First-principles data

When monoclinic GaAl3N3As in Cm is calculated with SevenNet-0 (machine-learned potential), the lowest zone-center optical phonon frequency (negative if imaginary) is 94.32 1/cm.
We ran optB88-vdW on orthorhombic BaO3 in Aea2 (pressurized to 10 GPa) and found that its lowest zone-center optical phonon frequency (negative if imaginary) is -67.82 1/cm.
We ran MACE-MPA-0 (machine-learned potential) on tetragonal Ag9Li in P4/mmm and found that its formation energy per atom is -0.04 eV per atom.
When cubic Ba4O3 in P-43m is calculated with r²SCAN+D3(BJ), the calculated smallest direct gap is 0.535 eV.
When cubic GdFe2 in F-43m is calculated with hybrid DFT (HSE06) (remark: doubtful), the mean atomic volume is 17.7 Å^3/atom.
When rhombohedral Na2InSbI6 in R3 is calculated with DFT (LDA), the calculated energy band gap is 1.38 eV.
When cubic BaFeO3 (pressurized to 6 GPa) is calculated with DFT-PBEsol, the lowest zone-center optical phonon frequency (negative if imaginary) is 186.9 1/cm.
We ran WC on monoclinic YInSe3 in P2_1/m and found that its calculated smallest direct gap is 1.251 eV.
We ran DFT-PBEsol on CdPb3Sn2S6 in Pm (at 3 GPa) and found that its cell length a is 5.731 Å, its unit cell dimension b is 3.994 Å, its lattice parameter c is 12.06 Å, its D_calc is 6.998 g/cm³ and its average nearest-neighbor distance ⟨dNN⟩ is 2.775 Å.
We ran DFT-PBEsol on tetragonal La5LuIn2N2 in I4/mmm and found that its bulk modulus B is 75 GPa.
When ZnCN2 in R-3m (-2.4% biaxial strain in the (11-20) plane, other dimensions held) is calculated with B3LYP, the calculated smallest direct gap is 5.256 eV.
When Ga7AlSb8 in R3m is calculated with DFT (r2SCAN), the D_calc is 5.345 g/cm³, the average nearest-neighbor distance ⟨dNN⟩ is 2.656 Å, the cell length a is 4.343 Å, the lattice parameter c is 84.96 Å and the average Sb-site bond length (4 nearest neighbors) is 2.658 Å.
When HgGe2Sn2Te5 in Imm2 is calculated with PET-OMAD-S (machine-learned potential) (remark: without LO-TO splitting), the ω_max(Γ) is 133 1/cm.
When tetragonal LaCr2Si2C in P4/mmm (under uniaxial strain of +0.5% in the [001] direction) is calculated with DFT (r2SCAN), the lowest zone-center optical phonon frequency (negative if imaginary) is 160.5 1/cm.
When Ca2AuGa in Fm-3m is calculated with DFT-PBEsol (remark: without LO-TO splitting), the ω_max(Γ) is 202 1/cm.
When rhombohedral Rh2Cu3 in R-3m ((0001)-plane biaxial strain: +1%) is calculated with DFT-PBEsol, the mean density of states in a window of roughly ±0.2 eV centred on EF is 0.879 states/eV per atom, the E_strained − E_unstrained is 3.262 meV atom⁻¹ and the average in-plane normal stress (+ tensile, − compressive) is 3.904 GPa.
When tetragonal GaB4As4Sb in I-4 is calculated with DFT-PBEsol, the ⟨ε∞⟩ is 11.54 and the directionally averaged long-wavelength refractive index is 3.397.
When tetragonal HfZrLiAg in P4mm is calculated with DFT-PBEsol, the mean density of states in a window of roughly ±0.2 eV centred on EF is 0.512 states/eV per atom, the Drude ħω_p (rms average over x, y and z) is 4.144 eV, the intraband plasma energy for polarisation parallel to the basal plane is 4.110 eV, the ωp ∥ c is 4.213 eV, the direction-averaged ρλ is 15.31 10⁻¹⁶ Ω m² and the in-plane ρλ product is 15.50 10⁻¹⁶ Ω m².
We ran DFT (r2SCAN) on cubic LaYGaZn in F-43m (keeping the LaYGaAl lattice) and found that its mean density of states in a window of roughly ±0.2 eV centred on EF is 0.759 states/eV per atom, its Fermi velocity averaged over the Fermi surface is 3.352 10⁵ m/s, its Drude ħω_p (rms average over x, y and z) is 3.485 eV and its direction-averaged ρλ is 18.50 10⁻¹⁶ Ω m².
When Cu2SO in Fmmm is calculated with DFT (r2SCAN), the formation energy per atom is -0.36 eV per atom.
We ran r²SCAN+rVV10 on BaCrNiAs2 in I-4m2 (+1.2% biaxial strain in the (100) plane) (remark: doubtful) and found that its mean density of states in a window of roughly ±0.2 eV centred on EF is 0.332 states/eV per atom, its spin polarization near EF is 95.78 %, its maximum local spin moment is 2.864 Bohr magnetons, its E_strained − E_unstrained is 2.620 meV atom⁻¹ and its average in-plane normal stress (+ tensile, − compressive) is 1.646 GPa.
When 1T-VTe2 in P-3m1 (-4.5% biaxial strain in the (0001) plane, other dimensions held) is calculated with r²SCAN+D3(BJ), the lowest zone-center optical phonon frequency (negative if imaginary) is 95.78 1/cm.
When rhombohedral ZnSiN2 in R-3m is calculated with DFT (LDA) (remark: doubtful: it includes the strain energy of another functional's geometry), the formation energy per atom is -0.67 eV per atom.
When Heusler TiCo2Si is calculated with DFT-PBEsol, the total magnetic moment per atom is 0.49 Bohr magnetons per atom. In the lab, it shows a saturation moment per atom of 0.4725 μB (polycrystal, 2 K, SQUID-VSM saturation magnetization).